## Ag$_2$PdCoF$_6$ (110) surface [P$\bar{1}$, #2], 9.6 Å thick film
PBEsol results
electron work function: 6.3 eV

## Ca$_2$In$_2$S$_5$ [P$\bar{3}$m1, #164], isolated sheet, 2 layers thick
LDA results
VBM depth below vacuum: 5.7 eV

## InAlBP$_3$ (11$\bar{2}$0) surface [P3m1, #156], 3.7 Å thick film
r²SCAN results
specific surface energy: 0.4 J m⁻²

## chalcopyrite AgGaTe$_2$, $\mathrm{Ti_{Ag}}$ defect, substituted fraction x = 1/8
HISS results
remark: doubtful: the moment doesn't fit the electron count, so bands are partly filled on this k-mesh
calculated maximum gap around the Fermi energy: 1.560 eV
calculated electronic gap between occupied and empty levels: 0.000 eV
net spin magnetic moment per cell: 2.25 μB
maximum local spin moment: 1.713 μB
experimental value: undoped AgGaTe2 (I-42d): band gap 1.32 eV